Within PET-OMat-S (machine-learned potential), Ga$_2$Ni$_3$Co$_3$Nb$_4$ in Pm, No. 6 (remark: without LO-TO splitting) is found to have a maximum zone-center phonon frequency (no LO-TO splitting) of 360 1/cm.

Within MACE-MPA-0 (machine-learned potential), CoCr$_2$Ge in P4/mmm, No. 123 (remark: without LO-TO splitting) is found to have a maximum zone-center phonon frequency (no LO-TO splitting) of 211 1/cm.

InNi$_6$ in R$\bar{3}$, No. 148 was studied in PET-OMat-S (machine-learned potential) (remark: without LO-TO splitting), where its maximum zone-center phonon frequency (no LO-TO splitting) equals 263 1/cm.

Al8P5Bi3 in Amm2 was studied in DFT-PBEsol (remark: without LO-TO splitting), where its maximum zone-center phonon frequency (no LO-TO splitting) equals 415 1/cm.

Ta4Ru in I4/m was studied in DFT-PBEsol (remark: without LO-TO splitting), where its maximum zone-center phonon frequency (no LO-TO splitting) equals 200 1/cm.

Ge$_6$Se$_5$Te in C2/m, No. 12 was studied in MACE-MPA-0 (machine-learned potential) (remark: without LO-TO splitting), where its maximum zone-center phonon frequency (no LO-TO splitting) equals 188 1/cm.

Within DFT-PBEsol, Ni$_2$KTe$_2$ in I4/mmm, No. 139 (remark: without LO-TO splitting) is found to have a maximum zone-center phonon frequency (no LO-TO splitting) of 221 1/cm.

AuLaSe$_2$ in Pc, No. 7 was studied in DFT-PBEsol (remark: without LO-TO splitting), where its maximum zone-center phonon frequency (no LO-TO splitting) equals 261 1/cm.

Within PET-OMat-S (machine-learned potential), GaZnNi$_4$Hf$_2$ in P$\bar{3}$m1, No. 164 (remark: without LO-TO splitting) is found to have a maximum zone-center phonon frequency (no LO-TO splitting) of 256 1/cm.

Within SevenNet-l3i5+D3(BJ) (machine-learned potential), C$_{10}$H$_8$ClN$_3$ in P$\bar{1}$, No. 2 (remark: without LO-TO splitting) is found to have a maximum zone-center phonon frequency (no LO-TO splitting) of 3134 1/cm.

ScPS2 in C2/c was studied in PET-OMAD-S (machine-learned potential) (remark: without LO-TO splitting), where its maximum zone-center phonon frequency (no LO-TO splitting) equals 382 1/cm.

Within MACE-MPA-0+D3(BJ) (machine-learned potential), C$_6$H$_{12}$Bi$_2$O$_8$ in P$\bar{1}$, No. 2 (remark: doubtful: it relaxed to a cell whose proportions differ from the given one's by over 8%; without LO-TO splitting) is found to have a maximum zone-center phonon frequency (no LO-TO splitting) of 3550 1/cm.

Within MACE-MPA-0 (machine-learned potential), Al$_2$Cu$_4$Ni in I4mm, No. 107 (remark: without LO-TO splitting) is found to have a maximum zone-center phonon frequency (no LO-TO splitting) of 332 1/cm.

Within DFT (LDA), Co$_7$Mo in P$\bar{6}$m2, No. 187 (remark: without LO-TO splitting) is found to have a maximum zone-center phonon frequency (no LO-TO splitting) of 312 1/cm.

Sc2TiGe in Cmcm was studied in DFT-PBEsol (remark: doubtful: it relaxed to a cell whose proportions differ from the given one's by over 8%; without LO-TO splitting), where its maximum zone-center phonon frequency (no LO-TO splitting) equals 283 1/cm.

Within DFT-PBEsol, GaAl5As6 in Pmm2 (-1.2% biaxial strain in the (001) plane) (remark: without LO-TO splitting) is found to have a maximum zone-center phonon frequency (no LO-TO splitting) of 385 1/cm.

Within MACE-MPA-0 (machine-learned potential), Ga$_5$NAs$_2$Sb$_2$ in R3m, No. 160 (remark: without LO-TO splitting) is found to have a maximum zone-center phonon frequency (no LO-TO splitting) of 508 1/cm.

C$_6$H$_9$FO$_4$ in P2$_1$2$_1$2$_1$, No. 19 was studied in r2SCAN+D3(BJ) (remark: without LO-TO splitting), where its maximum zone-center phonon frequency (no LO-TO splitting) equals 3462 1/cm.

Mn$_2$SnF$_6$ in P$\bar{3}$1m, No. 162 was studied in MACE-MPA-0 (machine-learned potential) (remark: without LO-TO splitting), where its maximum zone-center phonon frequency (no LO-TO splitting) equals 360 1/cm.

Within MACE-MPA-0 (machine-learned potential), Ti3Ag3Au in Amm2 (remark: without LO-TO splitting) is found to have a maximum zone-center phonon frequency (no LO-TO splitting) of 260 1/cm.

Within DFT-r2SCAN, MgGeO3 in Pbca (-1.5% biaxial strain in the (001) plane) (remark: without LO-TO splitting) is found to have a maximum zone-center phonon frequency (no LO-TO splitting) of 930 1/cm. In experiments on unstrained MgGeO3 (Pbca), the highest zone-centre phonon is 903 cm⁻¹ (powder, micro-Raman spectroscopy).

Au$_3$Co in I4/mmm, No. 139 was studied in MACE-MPA-0 (machine-learned potential) (remark: not the ground state; without LO-TO splitting), where its maximum zone-center phonon frequency (no LO-TO splitting) equals 150 1/cm.

Within WC, Ag5FI4 in I4/mmm (remark: without LO-TO splitting) is found to have a maximum zone-center phonon frequency (no LO-TO splitting) of 215 1/cm.

PtIn4 in Im-3m was studied in HSEsol (remark: without LO-TO splitting), where its maximum zone-center phonon frequency (no LO-TO splitting) equals 205 1/cm.